DFT results

| compound | space group | case | method | remark | result | experimental value |
|---|---|---|---|---|---|---|
| EuZn2Sn2 | P4/nmm | (100) surface, 6.8 Å film | MACE-MPA-0 (machine-learned potential) | - | surface energy σ 0.62 J/m² | - |
| GaAl4P4As | Imm2 | (100) surface, 5.8 Å film | HSE06 hybrid DFT | - | theoretical minimum vertical band gap 1.266 eV | - |
| BaZn2SiGeO7 | P2_1/m | - | MACE-MPA-0 (machine-learned potential) | - | enthalpy of formation -2.32 eV per atom | - |
| Ag2SnTe3 (100) | Cmc2_1 | 6.7 Å slab | HISS | - | E_vac − E_CBM 4.18 eV | - |
| CaMg6Zn6 | P6/mmm | - | TM | doubtful: it includes the strain energy of another functional's geometry | enthalpy of formation -0.10 eV per atom | - |
| RuCoNiAl (100) | I-4m2 | 5.4 Å slab | r2SCAN meta-GGA | - | electronic density of states near the Fermi level (within about 0.2 eV) 0.839 states/eV per atom; near-E_F spin polarization -30.74 %; maximum local spin moment 1.870 μB | - |
| SnC2O4 (tin(II) oxalate) | C2/c | substitutional B impurity at the C site, on 1 of 12 sublattice sites | r2SCAN meta-GGA | - | theoretical largest E_g near the Fermi energy 2.427 eV; theoretical gap between the highest occupied and lowest unoccupied levels 0.000 eV | - |
| Cd5S4Te | I-4m2 | (100) surface, 8.5 Å film | HSE06 hybrid DFT | - | theoretical band gap 1.80 eV | CdS0.8Te0.2 (alloy): optical gap = 2.0 eV (film, direct allowed transition, Tauc plot) |
| Sc3CoAg2 | Cmmm | neutral Ag vacancy (next to 6 Ag and 8 Sc), 36-atom cell | DFT-LDA | - | electronic density of states near the Fermi level (within about 0.4 eV) 0.834 states/eV per atom | - |
| Ba2LaRuO6 | P-1 | - | HSE06 hybrid DFT | not the ground state | theoretical largest E_g near the Fermi energy 2.232 eV; theoretical gap between the highest occupied and lowest unoccupied levels 2.232 eV; maximum local spin moment 2.200 μB | ordered moment = 1.96 μB (powder, for Ru, neutron diffraction) |
| Fe4PtNi (110) | Pmmm | 6.2 Å slab | r2SCAN meta-GGA | doubtful | surface energy σ 2.07 J/m² | - |
| InAlSe3 | - | sheet | BLYP | doubtful | E_vac − E_CBM 4.88 eV | - |
| Fe3CoPt2Ni6 | Pm | - | r2SCAN meta-GGA | - | density 11.35 g/cm^3; avg. NN distance r_NN 2.508 Å; lattice parameter a 5.160 Å; lattice parameter b 3.543 Å; cell length c 8.140 Å; β angle of the conventional unit cell 107.7 deg | - |
| Ba4SrTa4O15 | P-3m1 | - | SevenNet-l3i5 (machine-learned potential) | - | isotropic shear modulus μ (Hill approximation) 55.84 GPa; VRH Young's modulus 144.3 GPa; elastic stiffness c11 219.6 GPa; elastic stiffness c12 78.66 GPa; elastic stiffness c13 70.23 GPa; elastic stiffness c33 173.5 GPa | - |
| CoPd6Zn | P4/mmm | neutral Co monovacancy, 32-atom supercell, elemental reference states | r2SCAN meta-GGA | - | ΔE_f 1.20 eV | - |
| Cr2GaSe4 | Fd-3m | neutral interstitial Se, 28-atom supercell, elemental reference states | DFT (PBEsol) | - | ΔE_f 1.89 eV | - |
| Ge8S3Se5 | P1 | neutral Ge monovacancy (site 1 of 6), 32-atom supercell, elemental reference states | PET-OMat-S (machine-learned potential) | doubtful: it includes the strain energy of another functional's geometry | ΔE_f 1.02 eV | - |
| Al4PAs3 | P3m1 | (11-20) surface, 6.0 Å film | r2SCAN+rVV10 | - | ionization potential 5.79 eV | - |
| orthorhombic copper germanate | Pmma | sheet, thickness 1 layer | rMS-RPBEl | not the ground state | ionization potential 6.31 eV | - |
| RaCrS2 (001) | P4/nmm | 9.1 Å slab | HSE06 hybrid DFT | doubtful | theoretical band gap 0.99 eV | - |
| Mg6Ga2N (111) | Fm-3m | 9.9 Å slab | r2SCAN+D3(BJ)+SOC | - | work function Φ 3.78 eV | - |
| Fe3CoPt4 (110) | P4/mmm | 9.5 Å slab | r2SCAN meta-GGA | - | magnetic moment per atom 1.68 μ_B/atom | - |
| orthorhombic CaTiO3 | Pnma | P substituting for O (5-fold site), 1 in 24 | DSH | - | theoretical largest E_g near the Fermi energy 1.950 eV; theoretical gap between the highest occupied and lowest unoccupied levels 1.950 eV; net spin magnetisation per cell 1 μB; maximum local spin moment 0.447 μB | undoped CaTiO3 (Pnma): band gap = 3.6 eV (approximate) |
| Co2Ag (10-10) | P-3m1 | 9.1 Å slab | DFT (PBEsol) | - | electronic density of states near the Fermi level (within about 0.2 eV) 0.883 states/eV per atom; near-E_F spin polarization -61.04 %; maximum local spin moment 1.858 μB | - |